When L12 TiCo3 (Pm-3m) is calculated with SOGGA, the magnetization M is 0.6 μB/atom.
We ran r2SCAN meta-GGA on PtMn2Mo (P4/mmm, No. 123) (lattice fixed to that of CrMn2Pt) (remark: doubtful: a control may not isolate what it is meant to, or may not be quite as described) and found that its magnetization M is 1.0 μB/atom.
We ran DFT-LDA on AgNi5 (P4/mmm, No. 123) (lattice fixed to that of Pd5Ag) (remark: doubtful: a control may not isolate what it is meant to, or may not be quite as described) and found that its magnetization M is 0.5 μB/atom.
When RhNi7 (Fm-3m) is calculated with PBEsol+SOC, the magnetization M is 0.6 μB/atom.
We ran DFT-LDA on RhFe2Cr (I4/mmm, No. 139) (remark: doubtful) and found that its magnetization M is 0.3 μB/atom.
When ZrMnAu2Se4 (Fmm2, No. 42) is calculated with HSE06 hybrid DFT, the magnetization M is 0.0 μB/atom.
We ran PBEsol+U on SnMnTl2Te4 (I-42m, No. 121) and found that its magnetization M is 0.0 μB/atom.
We ran optB86b-vdW on NiC2N2SeS (Cm, No. 8) and found that its magnetization M is 0.3 μB/atom.
When L10 CoPt (P4/mmm) is calculated with DFT-LDA, the magnetization M is 1.1 μB/atom. In experiments on it, the net moment is 1.2 μB/atom.
We ran PBEsol+SOC on RuSrBa2Se6 (I4/m, No. 87) and found that its magnetization M is 0.1 μB/atom.
When Al3Fe2Ca (P4/mmm, No. 123) (lattice fixed to that of CaRu2Al3) is calculated with HISS, the magnetization M is 0.9 μB/atom.
We ran LDA+U on InNd3N (Pm-3m, No. 221) and found that its magnetization M is 1.9 μB/atom.
When YVOSe2 (C2/m) (at 10 GPa) is calculated with DFT-LDA, the magnetization M is 0.4 μB/atom.
When Al2NiCo (P4/mmm, No. 123) is calculated with OFR2, the magnetization M is 0.2 μB/atom.
We ran PBEsol+SOC on HfVP (P-62m) and found that its magnetization M is 0.3 μB/atom.
When L21 AlCo2Nb (strained +4.5% in shear between [001] and [110]) is calculated with PBEsol+SOC, the magnetization M is 0.5 μB/atom. In the lab, unstrained AlCo2Nb (L2_1, Fm-3m) shows a saturation moment per atom of 0.338 μB.
When MnNa2O2 (P-3m1, No. 164) is calculated with TASK, the magnetization M is 0.9 μB/atom.
We ran GGA-PBEsol on Ruddlesden-Popper Fe2Sr3O6 (I4/mmm, No. 139) (strained +1.5% in shear between [001] and [110]) (remark: not the ground state) and found that its magnetization M is 0.8 μB/atom.
We ran HSE06 hybrid DFT on CuCr2MnN (P4/mmm, No. 123) and found that its magnetization M is 2.2 μB/atom.
We ran DFT-LDA on Pt2MnMg (Pmmm, No. 47) (uniaxial strain ∥ [110]: +2.25%) and found that its magnetization M is 0.0 μB/atom.
When Al2Fe7 (P-3m1, No. 164) (under biaxial strain of +2.4% in the (0001) plane) is calculated with r2SCAN-L, the magnetization M is 1.8 μB/atom.
When Mn2TiO6 (P-31m, No. 162) is calculated with GGA-PBEsol (remark: not the ground state), the magnetization M is 0.7 μB/atom.
When CuMoFr2I6 (Fm-3m, No. 225) is calculated with r2SCAN meta-GGA (remark: not the ground state), the magnetization M is 0.3 μB/atom.
When Ba2VO4 (I4/mmm) (+1% biaxial strain in the (100) plane) is calculated with r2SCAN meta-GGA, the magnetization M is 0.1 μB/atom.